Calculated properties

Calculations on Ga5P3As2 (R3m) with GGA-PBEsol yield a V/N of 21 Å³ per atom.
With PET-OMat-S (machine-learned potential), we obtain for MoSi2-type Hf2Cu (on the lattice of Hf2Pd) (remark: without LO-TO splitting) a top zone-centre optical mode of 148 cm⁻¹.
With PBEsol+D4, we obtain for KNa2CuO2 (I4mm) a V/N of 17 Å³ per atom.
With GGA-PBE, we obtain for AuCuSn8 (C222) (+0.5% biaxial strain in the (001) plane) an a-axis length of 6.680 Å, a unit-cell parameter b of 11.76 Å, a c lattice constant of 6.501 Å, a calculated density of 7.868 g/cm^3, a mean NN distance of 2.824 Å and a minimum first-shell coordination distance d_min of Au of 2.908 Å.
Calculations on SC16 GaAs (Pa-3) with Tersoff (force field) yield a V/N of 20 Å³ per atom. When GaAs (F-43m) is measured, the volume is 22.59 Å³/atom (diffraction).
With GGA-PBEsol, we obtain for LaZn5 (P6/mmm) a near-Fermi-level density of states (DOS, window half-width ≈ 0.2 eV) of 0.387 states/eV per atom, a direction-averaged Drude plasma frequency of 4.157 eV, an in-plane Drude plasma frequency of 3.824 eV, an intraband plasma frequency ω_p (E ∥ c) of 4.754 eV, a ⟨ρλ⟩ (orientational average) of 16.84 10⁻¹⁶ Ω m² and a basal-plane ρλ of 20.21 10⁻¹⁶ Ω m².
Calculations on Ge3Si3N8 (C2) (-0.5% uniaxial strain along [100]) with GGA-PBE yield an electron band mass of 0.35 mₑ.
Calculations on MnNi9Si2 (P4/mmm) with GGA-PBE yield a formation energy per atom of -0.3 eV per atom.
Calculations on In3As2Sb (P3m1) with SevenNet-l3i5 (machine-learned potential) yield a V/N of 32 Å³ per atom.
With GGA-PBE, we obtain for TiAlSc2O6 (R32) a calculated density of 3.644 g/cm^3, a mean NN distance of 1.874 Å, an a-axis length of 5.338 Å, a c lattice constant of 14.44 Å and an average nearest-neighbor distance at the 3-coordinate Al site of 1.745 Å.
With GGA-PBE, we obtain for BaCdSbF (P4/nmm) a calculated minimum vertical band gap of 0.289 eV.
Calculations on Rb4SnO4 (P-1) (+1% uniaxial strain along [100]) with WC (remark: doubtful) yield a harmonic mean of the directional hole effective masses of 2.671 mₑ.
Calculations on GaP (F-43m) (on the lattice of InP) with HSE yield a calculated band gap E_g of 0.5 eV. When unstrained GaP (zincblende, F-43m) is measured, the band gap is 2.27 eV (300 K).
Calculations on CrN (P-6m2) with GGA-PBEsol yield a calculated density of 7.025 g/cm^3, a mean NN distance of 1.997 Å, an a-axis length of 2.647 Å, a c lattice constant of 2.570 Å and an average nearest-neighbor distance at the 6-coordinate Cr site of 1.997 Å. Experiment gives CrN (fcc, Fm-3m) a density of 6.12 g/cm³.
Calculations on GaAlO3 (Cm) (-1.5% biaxial strain in the (100) plane) with GGA-PBEsol yield a calculated minimum vertical band gap of 3.313 eV. Measurements on GaAlO3 (alloy, R-3c) find a band gap of 6.45 eV (film, XPS energy-loss onset).
With PET-OMat-S (machine-learned potential), we obtain for Ge9C (Imm2) a formation energy per atom of 0.2 eV per atom.